{"compound": "TlIn2GaTe4", "space_group": "I222", "method": "r²SCAN", "E_f [eV atom⁻¹]": -0.42}
{"compound": "Ti5Te4", "space_group": "I4/m", "method": "r2SCAN+rVV10", "E_f [eV atom⁻¹]": -0.80}
{"compound": "SrGeS3", "space_group": "P2_1/c", "method": "r2SCAN+rVV10", "E_f [eV atom⁻¹]": -1.28}
{"compound": "CuAl3P2Se2", "space_group": "P-4m2", "method": "r²SCAN", "E_f [eV atom⁻¹]": -0.74}
{"compound": "Ta8Sn", "space_group": "I4/mmm", "method": "r²SCAN", "E_f [eV atom⁻¹]": -0.01}
{"compound": "Ti5Si2Sb2", "space_group": "Cmce", "method": "r2SCAN+rVV10", "E_f [eV atom⁻¹]": -0.75}
{"compound": "Zr4Ag", "space_group": "I4/mmm", "method": "r²SCAN", "E_f [eV atom⁻¹]": -0.03}
{"compound": "MgS", "space_group": "F-43m", "method": "r2SCAN+rVV10", "E_f [eV atom⁻¹]": -1.64, "measured": "MgS (Fm-3m): formation enthalpy = -347 kJ/mol (298 K)"}
{"compound": "Co6GaGe", "space_group": "P4/mmm", "method": "r²SCAN", "E_f [eV atom⁻¹]": -0.06}
{"compound": "Ca2Cu3Ga6", "space_group": "P-62m", "method": "r²SCAN", "E_f [eV atom⁻¹]": -0.35}
{"compound": "InAlSe3", "space_group": "P6_1", "method": "r2SCAN+rVV10", "E_f [eV atom⁻¹]": -0.85}
{"compound": "Zr6N5", "space_group": "C2/m", "method": "r²SCAN", "E_f [eV atom⁻¹]": -1.80}
{"compound": "SrSi2", "space_group": "P4332", "method": "r²SCAN", "E_f [eV atom⁻¹]": -0.42, "measured": "SrSi2 (I41/amd): formation enthalpy = -120.9 kJ/mol (298 K, Knudsen effusion mass spectrometry and weight loss)"}
{"compound": "Cr2Mn3Ga", "space_group": "P-3m1", "method": "r²SCAN", "E_f [eV atom⁻¹]": -0.09}
{"compound": "rock-salt BaO", "space_group": "Fm-3m", "method": "r²SCAN", "E_f [eV atom⁻¹]": -2.77, "measured": "formation enthalpy = -553.5 kJ/mol (NaCl type, 298 K)"}
{"compound": "NbRhSb", "space_group": "Pnma", "method": "r2SCAN+rVV10", "E_f [eV atom⁻¹]": -0.40}